Calculated properties

Compound & Symmetry & Case & expt. & Theory & Result \\
\hline
NaCaBN2 & I-4m2, tetragonal & - & - & PBEsol & formation energy -0.92 eV per atom \\
C40 VSi2 & P6_222, hexagonal & [11-20] axis strained uniaxially by -1.2% & unstrained VSi2 (P6422): volume = 12.82 Å³/atom (diffraction) & OFR2 & volume 12.4 Å³ per atom \\
Hg2ZnSeTe2 & I-4m2 & - & - & PET-MAD-S 1.6 (machine-learned potential) & formation energy -0.35 eV per atom \\
ScNiAl2 & Cmcm & - & - & MS2 & density of states within about 0.2 eV of the Fermi level 0.408 states/eV per atom \\